Q: What does DFT-PBE give for CMnMoS [P-6m2]?
A: The net magnetic moment μ is 0.58 Bohr magnetons per atom.

Q: What does DFT-PBE give for Co2Fe3Ni [P4/mmm] (uniaxial strain ε = +1% along [001])?
A: The net magnetic moment μ is 2.03 Bohr magnetons per atom.

Q: What does PBEsol+U give for Mn2O7Ta2 [Fd-3m] (↑↓↑↓ spin stacking of (001) planes)?
A: The net magnetic moment μ is 0.00 Bohr magnetons per atom.

In experiments on Mn2Sn (P63/mmc), the saturation moment per atom is 0.9 μB.
Q: What does DFT-PBEsol give for Ni2In-type Mn2Sn [P63/mmc]?
A: The net magnetic moment μ is 1.95 Bohr magnetons per atom.

Q: What does DFT-r2SCAN give for O6RbVW [Ima2]?
A: The net magnetic moment μ is 0.00 Bohr magnetons per atom.

Task: estimate the PBE+U result for Ga10Gd2Pd [I4/mmm].
Answer: net magnetic moment μ 0.00 Bohr magnetons per atom

Task: estimate the DFT-PBEsol result for CoNiCuAl [P4mm] (on the lattice of PtNiCuAl).
Answer: net magnetic moment μ 0.45 Bohr magnetons per atom

Task: estimate the DFT (LDA) result for Hf2O8VW [Pm] (in the WTi2VO8 lattice).
Answer: net magnetic moment μ 0.16 Bohr magnetons per atom

Task: estimate the PBE+U result for calcite-type BCrO3.
Answer: net magnetic moment μ 0.60 Bohr magnetons per atom

In experiments on Co0.5Mn0.5B (alloy, Pnma), the saturation moment per atom is 0.4245 μB (VSM).
Task: estimate the PW91 result for MnCoB2 [P21/m].
Answer: net magnetic moment μ 0.45 Bohr magnetons per atom

Task: estimate the PW91 result for Co2Fe5MnNiPt [Pm].
Answer: net magnetic moment μ 1.93 Bohr magnetons per atom

As measured, NdSb (Fm-3m) has a saturation moment per atom of 1.405 μB (single crystal, in a saturating field, 1.8 K, high-field magnetization).
Q: What does DFT-r2SCAN give for NdSb [I4/mmm]?
A: The net magnetic moment μ is 0.00 Bohr magnetons per atom.

Task: estimate the rev-vdW-DF2 result for Fe3Ni3Se8 [C2/m] (biaxial ε_∥ = -4.5%, (001) plane).
Answer: net magnetic moment μ 0.06 Bohr magnetons per atom

Q: What does DFT-PBEsol give for ZrVCl6 [Fm-3m] (on the lattice of ZrTaCl6)?
A: The net magnetic moment μ is 0.38 Bohr magnetons per atom.

Q: What does DFT-r2SCAN give for Ba5Ti4CrO15 [Cmmm]?
A: The net magnetic moment μ is 0.08 Bohr magnetons per atom.

Q: What does DFT-HSE06 give for an atomically thin sheet of Br2Ni (in the NiCl2 lattice)?
A: The net magnetic moment μ is 0.67 Bohr magnetons per atom.

Q: What does DFT-PBE give for Cu4O3 [I41/amd]?
A: The net magnetic moment μ is 0.14 Bohr magnetons per atom.

Q: What does DFT-r2SCAN give for RuCoZnSi [F-43m] (at 6 GPa)?
A: The net magnetic moment μ is 0.60 Bohr magnetons per atom.

Experimentally, Co2MnSn0.5Sb0.5 (alloy, Fm-3m) has a saturation moment per atom of 1.315 μB (5 K, SQUID).
Q: What does DFT-PBE give for Co4Mn2SbSn [R-3m]?
A: The net magnetic moment μ is 1.37 Bohr magnetons per atom.

Q: What does AM05 give for Fe7Si4 [P-6m2] (in the Fe7Ge4 lattice)?
A: The net magnetic moment μ is 1.10 Bohr magnetons per atom.

Q: What does DFT-PBE give for half-Heusler BiDyPd (remark: not the ground state)?
A: The net magnetic moment μ is 1.59 Bohr magnetons per atom.

Task: estimate the LDA (VWN) result for IrCo5 [C2/m] (+1.5% uniaxial strain along [100], other dimensions held).
Answer: net magnetic moment μ 1.25 Bohr magnetons per atom

Task: estimate the DFT-PBE result for tetragonal O7Ru2Sr3.
Answer: net magnetic moment μ 0.33 Bohr magnetons per atom

Task: estimate the optB88-vdW result for Fe5Ni [Cmmm].
Answer: net magnetic moment μ 2.26 Bohr magnetons per atom